At the GGA-PBEsol level, SrGeCl6 (Fm-3m) shows a lowest optical phonon frequency at Γ (imaginary shown as negative) of -51.25 cm⁻¹, an average high-frequency dielectric constant of 2.818, a zero-frequency electronic refractive index (directional average) of 1.679 and a birefringence Δn (ne − no) of 0.000.
At the TM level, TlVTe3 (C2221) shows a formation energy per atom of -0.3 eV/atom.
According to TPSS, CaYTeSe (R3m) has an electronic density of states near the Fermi level (within about 0.2 eV) of 0.403 states/eV per atom and a mean magnitude of the group velocity on the Fermi surface of 5.651 10⁵ m/s.
At the PET-OMat-S (machine-learned potential) level, Ti6Sn2O (Fm-3m) shows a lowest optical phonon frequency at Γ (imaginary shown as negative) of 101.4 cm⁻¹.
At the r2SCAN+rVV10 level, Au2CdI4 (I-42m) shows a conduction-band effective mass of 0.18 m_0.
According to GGA-PBEsol, Ga3B2As4Sb (Cm) has a lowest optical phonon frequency at Γ (imaginary shown as negative) of 38.25 cm⁻¹.
According to r2SCAN meta-GGA, RhCu2Al2 (Cm) (on the lattice of AgCu2Al2) has an average nearest-neighbor distance of 2.535 angstrom and a mean bond length between the Rh site and its 12 nearest neighbours of 2.723 angstrom.
At the WC level, LuCoH6 (R-3m) shows a mh* (harmonic average over directions) of 0.292 m_0.
At the GGA-PBEsol level, Mg2GeO4 (Fd-3m) (at 6 GPa) shows a volume per atom of 10 A^3/atom. When Mg2GeO4 (Fd-3m) at ambient pressure is measured, the volume is 10.01 Å³/atom (diffraction).
At the r2SCAN meta-GGA level, ScCu4ZnAl2 (P4/mmm) (on the lattice of TiCu4ZnAl2) shows an average nearest-neighbor distance of 2.549 angstrom and a mean bond length between the Sc site and its 12 nearest neighbours of 2.724 angstrom.
According to HSE06 hybrid DFT, Rb4HCl2Br (P2/m) (using the Cs4HCl2Br cell parameters) has a calculated lowest direct band-gap energy E_dir of 4.134 eV.
At the PET-OMat-S (machine-learned potential) level, MgRhCu2 (P4/mmm) shows a shear modulus (VRH average) of 48.67 GPa, a Young's modulus (Voigt–Reuss–Hill average) of 128.9 GPa, an elastic stiffness coefficient c11 of 146.8 GPa, an elastic stiffness coefficient c12 of 116.0 GPa, an elastic stiffness coefficient c13 of 99.53 GPa and an elastic stiffness coefficient c33 of 173.4 GPa.
According to r2SCAN meta-GGA, WPd3 (I4/mmm) (at 10 GPa) has a calculated bandgap of 0.0 eV.
According to r2SCAN meta-GGA, BeCd2S2Se (I-4m2) has a Debye temperature from elastic wave velocities of 255.2 K.
At the HSE06+D3(BJ) level, SnSSe (P6_3mc) shows a calculated lowest direct band-gap energy E_dir of 1.744 eV.
According to HSE06 hybrid DFT, Cd2Si2PSb3 (C2) (remark: without LO-TO splitting) has a highest phonon wavenumber at q = 0 (without LO–TO splitting) of 442 cm⁻¹.